Calculated properties

Crystal	Space group	System	Theory	Remark	Result	lab value
HfOs	Pm-3m	(110) surface, 11.4 Å film	PBEsol	-	surface energy σ 2.9 J/m2	-
Cd₂Hg₂SeTe₃	P3m1, no. 156	(112̄0) slab, 6.8 Å film	AM05	-	conduction band minimum below the vacuum level 3.7 eV	-
rock-salt ScN	Fm3̄m, no. 225	(110) slab, 11.2 Å film	PBE	-	work function 3.2 eV	-
GaSe	-	neutral missing Se atom (V_Se) in a sheet, 36-atom cell	PBE	-	out-of-plane distance between the outermost atoms 5.083 Å; average outward relaxation of the first-neighbor shell around the defect -0.266 Å; maximum atomic displacement in the host lattice 0.318 Å	-
Sc₂Pt₃Si₂	Pbam, no. 55	(010) slab, 8.7 Å film	PBEsol	-	D(E) averaged from about 0.2 eV below to about 0.2 eV above EF 0.485 states/eV per atom	-
NaInF₄	R3̄m, no. 166	(112̄0) slab, 7.8 Å film	LDA	doubtful: it includes the strain energy of another functional's geometry	surface energy σ 0.5 J/m2	-
graphite (C)	P6₃/mmc, no. 194	neutral vacancy (V_C) (site 1 of 2), 48-atom cell	SCC-DFTB+LJ (tight binding)	doubtful: the moment doesn't fit the electron count, so bands are partly filled on this k-mesh	calculated energy gap between occupied and unoccupied states 0.000 eV	-
bulk Janus 3R-MoSSe	-	atomically thin sheet, 3 layers	PBE+D3(BJ)	-	calculated band-gap energy 0.1 eV	MoSSe (P3m1): optical gap 1.78 eV (film, 1 layer, 0 K, photoluminescence of the neutral exciton)
ThPt2Si2	Immm	Fe substituting for Pt, under -1.2% of biaxial strain in the (100) plane, 25% Fe	r2SCAN	-	D(E) averaged from about 0.4 eV below to about 0.4 eV above EF 0.497 states/eV per atom; near-EF spin polarization -4.39 %; net μ_spin per cell 1.989 Bohr magnetons; largest single-site spin moment (m_max) 1.994 Bohr magnetons	-
In₂PBr	Pmn2₁, no. 31	-	RPBE	-	conduction-band effective mass 0.38 m0	-
Pb₄SeS₃	-	atomically thin sheet	PBE	doubtful: the cell and its end members may not have kept one structure	mixing energy relative to isostructural PbSe and PbS sheets 0.118 meV per atom	-
Ge₃Si₅	Pmm2, no. 25	Sb replacing Ge (Sb_Ge) (site 1 of 3), 1 in 12	PBEsol	-	unit-cell parameter a 3.922 Å; unit-cell edge length b 3.936 Å; length of lattice vector c 11.05 Å; avg. dopant–NN distance (4 neighbors) 2.593 Å; relative change in volume per atom 1.087 %	-
Al₂B₄PN₅	C222, no. 21	neutral O interstitial defect (Oᵢ), 24-atom cell	PBEsol	-	maximum atomic displacement in the host lattice 0.700 Å	-
Ti₄AlSi₃	I4/mmm, no. 139	Ta replacing Ti (Ta_Ti), 25% Ta	PBEsol	-	unit-cell parameter a 5.526 Å; length of lattice vector c 7.752 Å; avg. dopant–NN distance (12 neighbors) 2.755 Å; relative change in volume per atom 2.164 %	-
rammelsbergite (NiAs2)	Pnnm	(100) surface, 7.0 Å film	PBE	-	surface energy σ 1.2 J/m2	-
HgSO₄	Pmn2₁, no. 31	-	r2SCAN+rVV10	-	formation energy per atom -1.2 eV/atom	formation enthalpy -704.17 kJ/mol (298 K)